DFT results

## Na2YO2F in P-3m1
r2SCAN meta-GGA results
atomic volume: 13.3 Å³ per atom

## trigonal CuTbTe₂ in P3m1
r2SCAN+rVV10 results
atomic volume: 27.8 Å³ per atom

## monoclinic SnNH₃BrCl in Cm
rev-vdW-DF2 results
atomic volume: 18.1 Å³ per atom

## rhombohedral Hf₇Pb₂O₁₆ in R3̄
r2SCAN meta-GGA results
atomic volume: 12.7 Å³ per atom

## tetragonal SnGa₂ZnAs₄ in I4̄2m
HSE06 hybrid DFT results
atomic volume: 24.2 Å³ per atom

## tetragonal Al₂GeSe in P4̄m2
r2SCAN+rVV10 results
atomic volume: 23.5 Å³ per atom

## orthorhombic AlCoMgO₄ in Imma
r2SCAN+U results
atomic volume: 9.4 Å³ per atom

## FeCoNi6 in Fm-3m
r2SCAN meta-GGA results
atomic volume: 10.8 Å³ per atom

## rhombohedral Nb₄Zr₄Sr₇O₂₄ in R3
DFT (PBEsol) results
atomic volume: 13.5 Å³ per atom

## K2AgAu2 in Cmce
r2SCAN+rVV10 results
atomic volume: 26.9 Å³ per atom

## orthorhombic NiBi₂O₆ in Pbcn
r2SCAN meta-GGA results
atomic volume: 12.3 Å³ per atom

## hexagonal V₃Pb₄KO₁₂ in P6₃
r2SCAN+U results
atomic volume: 16.5 Å³ per atom

## Ca3AlSb3 in Pnma
r2SCAN meta-GGA results
atomic volume: 29.7 Å³ per atom

## orthorhombic strontium dibromide in Pbca
r2SCAN meta-GGA results
atomic volume: 34.0 Å³ per atom
lab value: SrBr2 (P4/n): volume = 32.22 Å³/atom (diffraction)

## hexagonal NbTi₆CN₆ in P6₃/mmc
r2SCAN meta-GGA results
atomic volume: 9.7 Å³ per atom

## spinel nickel orthogermanate
r2SCAN meta-GGA results
atomic volume: 9.9 Å³ per atom

## orthorhombic TaHfCs₂ON₃ in Pbca
r2SCAN meta-GGA results
atomic volume: 21.6 Å³ per atom

## La2Ti4O11 in P21
r2SCAN meta-GGA results
atomic volume: 11.5 Å³ per atom

## InHf2O4N in Cmcm
r2SCAN meta-GGA results
atomic volume: 14.1 Å³ per atom

## Mg2B2O5 in P-1
r2SCAN meta-GGA results
atomic volume: 9.5 Å³ per atom
lab value: volume = 9.57 Å³/atom (diffraction)

## triclinic BaPbHf₂B₄O₁₂ in P1̄
r2SCAN meta-GGA results
atomic volume: 12.7 Å³ per atom

## orthorhombic PdIBr in P2₁2₁2₁
r2SCAN meta-GGA results
atomic volume: 31.6 Å³ per atom

## tetragonal AlLiSiS₄ in I4̄
r2SCAN+rVV10 results
atomic volume: 20.3 Å³ per atom

## monoclinic PdFeS in P2₁/m
r2SCAN meta-GGA results
atomic volume: 14.3 Å³ per atom